Within DFT (LDA), Be2(BO3)(OH) in Pbca, orthorhombic is found to have a lattice constant a of 4.381 Å, a lattice constant b of 9.624 Å and a lattice constant c of 11.852 Å. Measurements on it find a = 4.436, b = 9.654, c = 12.347 Å (diffraction, on the paper's own axes).
Within rev-vdW-DF2, chalcopyrite CuAlS2 is found to have a lattice constant a of 5.311 Å and a lattice constant c of 10.514 Å. As measured, it has a = 5.323, c = 10.44 Å (chalcopyrite, 298 K).
Within PBE+U, ZnWO4 in P2/c is found to have a lattice constant a of 4.737 Å, a lattice constant b of 5.807 Å, a lattice constant c of 4.976 Å and a cell angle β of 91.03 degrees. As measured, ZnWO4 (P2/c) has a = 4.684, b = 5.71, c = 4.922 Å (monoclinic wolframite, powder, diffraction, on the paper's own axes).
Within r2SCAN0, BiSeI in Pnma, orthorhombic is found to have a lattice constant a of 8.924 Å, a lattice constant b of 4.238 Å and a lattice constant c of 10.998 Å. Experiment gives it a = 8.707, b = 4.22, c = 10.584 Å (on the paper's own axes).
Within r2SCAN+rVV10, Bi2WO6 (bismuth tungsten oxide) in Pca21, orthorhombic is found to have a lattice constant a of 5.429 Å, a lattice constant b of 16.399 Å and a lattice constant c of 5.428 Å. Experimentally, it has a = 5.42 Å (russellite, on the paper's own axes).
CsTi3Bi5 in P6/mmm was studied in r2SCAN+rVV10, where its lattice constant a equals 5.782 Å and its lattice constant c equals 9.396 Å.
CuCd(SeO3)2 in P21/c, monoclinic was studied in B3LYP, where its lattice constant a equals 7.357 Å, its lattice constant b equals 11.907 Å, its lattice constant c equals 7.481 Å and its cell angle β equals 96.29 degrees.
Within DFT (PBE), Ti2Ag intermetallic in I4/mmm, tetragonal is found to have a lattice constant a of 2.935 Å and a lattice constant c of 12.091 Å. In experiments on it, a = 2.96, c = 11.85 Å (MoSi2 type (C11b), converted to the accepted unit cell).
stannite Cu2ZnGeSe4 was studied in DFT (PBE), where its lattice constant a equals 5.656 Å and its lattice constant c equals 11.296 Å. As measured, it has a = 5.61, c = 11.047 Å (stannite, 300 K).
huanzalaite (MgWO4) was studied in r2SCAN0, where its lattice constant a equals 4.659 Å, its lattice constant b equals 5.645 Å, its lattice constant c equals 4.892 Å and its cell angle β equals 90.56 degrees. In experiments on it, a = 4.689, b = 5.675, c = 4.929 Å (on the paper's own axes).
Within DFT (PBE), K2Ca(CO3)2 in R-3m, rhombohedral is found to have a lattice constant a of 5.433 Å and a lattice constant c of 18.624 Å. When K2Ca(CO3)2 (R-3m) is measured, a = 5.382, c = 18.156 Å (bütschliite).
Within r2SCAN0, Cs2Sb in Pnma is found to have a lattice constant a of 16.342 Å, a lattice constant b of 6.435 Å and a lattice constant c of 11.176 Å. As measured, it has a = 15.985, b = 6.319, c = 10.995 Å (diffraction, on the paper's own axes).